Computed values

Task: estimate the HSE06@PBE result for a (11-20)-oriented ordered In0.5Al0.5N surface (R3m, #160) (d_slab = 8.3 Å).
Answer: valence band maximum below the vacuum level 5.9 eV

Q: What does PBE give for a (0001)-oriented Al3 Pt2 surface (P-3m1, #164) (d_slab = 10.5 Å)?
A: The near-Fermi-level density of states (DOS, window half-width ≈ 0.2 eV) is 0.186 states/eV per atom.

Task: estimate the PBEsol result for N1 Nb1 (P-62m, #189).
Answer: cell parameter a 5.182 Å, cell length c 2.884 Å, ρ 7.942 g/cm3, mean NN distance 2.070 Å and average bond length from Nb to its 3 closest atoms 2.111 Å
Experiment gives N1 Nb1 (cubic, Fm-3m) a density of 8.47 g/cm³ (298 K).

Q: What does PBEsol+D3(BJ) give for a (100)-oriented Ag1 In1 Se2 surface (P4/nmm, #129) (d_slab = 7.9 Å)?
A: The valence band maximum below the vacuum level is 4.6 eV.

Q: What does LDA give for Ge1 I3 K1 (R3m, #160)?
A: The average volume per atom is 40 Å3/atom.

Task: estimate the mBJ result for a Ni dopant on a Cu site in delafossite CuRhO2 (R-3m, #166) (1-in-7 replacement) (remark: doubtful).
Answer: theoretical largest energy gap near the Fermi level 0.598 eV
In the lab, undoped CuRhO2 (3-layer polytype, R-3m) shows a band gap of 1.9 eV (powder, absorption edge in diffuse reflectance).

Q: What does PET-OMAD-S (machine-learned potential) give for the (111) surface of CaCl2 (Fm-3m) (3.8 Å film)?
A: The surface formation energy is 0.2 J/m2.

Q: What does HSE06 give for Bi3SbTe6 (Pm)?
A: The theoretical energy band gap is 0.6 eV.

Task: estimate the PET-MAD-S 1.6 (machine-learned potential) result for a (11-20)-oriented ordered Mg0.2Zn0.8S0.8Se0.2 surface (R3m, #160) (d_slab = 5.8 Å).
Answer: surface formation energy 0.6 J/m2

Task: estimate the r2SCAN result for a neutral Si-on-W antisite in W2MoSi6 (Fmmm) (27-atom cell, from the pure elements).
Answer: ΔEf 5.1 eV

Task: estimate the PBEsol result for a Zn dopant on an Al site (site 3 of 6) in low-temperature Mn4Al11 (1-in-22 replacement).
Answer: energy of substitution 0.6 eV

Q: What does HSEsol give for a neutral In antisite on the Ga site in Ga1 In1 O4 Zn1 (R3m, #160) (28 atoms per supercell)?
A: The theoretical largest energy gap near the Fermi level is 2.793 eV and the theoretical energy gap between occupied and unoccupied states is 2.793 eV.
Experimentally, undoped Ga1 In1 O4 Zn1 (R-3m) has a band gap of 3.27 eV (powder, optical gap).

Task: estimate the PET-OMat-S+D3(BJ) (machine-learned potential) result for the neutral S vacancy in S1 Si1 Zr1 (P4/nmm, #129) (24-site supercell, all Δμ = 0 relative to the elemental phases).
Answer: ΔEf 4.0 eV

Task: estimate the PET-OMat-S (machine-learned potential) result for the neutral Ga vacancy (next to 4 P) in ordered In0.5Ga0.5P0.75As0.25 (R3m, #160) (32-site supercell, all Δμ = 0 relative to the elemental phases).
Answer: ΔEf 3.7 eV

Q: What does LDA give for a (010)-oriented ordered NiGe0.5Si0.5 surface (P21/m, #11) (d_slab = 5.0 Å)?
A: The near-Fermi-level density of states (DOS, window half-width ≈ 0.2 eV) is 0.428 states/eV per atom.

Task: estimate the PBEsol+D3 result for a neutral Si-on-P antisite (site 1 of 3) in a sheet of SiP (36-atom cell).
Answer: net spin magnetization integrated over the cell 1 Bohr magnetons and largest on-site spin moment 0.576 Bohr magnetons

Task: estimate the PBE result for the neutral Te vacancy (next to 3 Bi and 3 Sb) in a sheet of Bi1 Sb1 Te3 (35 atoms per supercell).
Answer: electron affinity (EA) 4.2 eV

Task: estimate the HSE06@PBE result for the (100) surface of ZrO2 (P42/nmc) (10.8 Å film).
Answer: electron affinity (EA) 1.6 eV
Experiment gives ZrO2 (phase not stated) an electron affinity of 2.5 eV.

Q: What does HSE06 give for ordered BiSbSe1.5Te1.5 (P1, #1)?
A: The theoretical largest energy gap near the Fermi level is 0.445 eV and the theoretical energy gap between occupied and unoccupied states is 0.445 eV.

Q: What does r2SCAN+D3(BJ) give for a two-dimensional structure of ordered Sn0.5Ge0.5S2 (I41/a, #88) (2 monolayers)?
A: The cleavage energy is 0.3 J/m2.

Q: What does PBE+D3(BJ) give for a neutral Sn interstitial in TaSnS4 (P2/m) (24-atom cell)?
A: The near-Fermi-level density of states (DOS, window half-width ≈ 0.4 eV) is 0.323 states/eV per atom.

Task: estimate the WC result for Cr1 Hf3 N4 (P4/mmm, #123).
Answer: near-Fermi-level density of states (DOS, window half-width ≈ 0.4 eV) 0.343 states/eV per atom, spin polarisation of the electronic states near the Fermi level 13.06 % and largest on-site spin moment 2.531 Bohr magnetons

Task: estimate the LDA result for a (0001)-oriented Cu3 In1 O2 surface (R-3m, #166) (d_slab = 6.5 Å).
Answer: electron affinity (EA) 4.2 eV

Task: estimate the PBE result for Co1 Pt1 Si2 (Pmc21, #26).
Answer: cell parameter a 3.407 Å, b 5.957 Å and cell length c 5.312 Å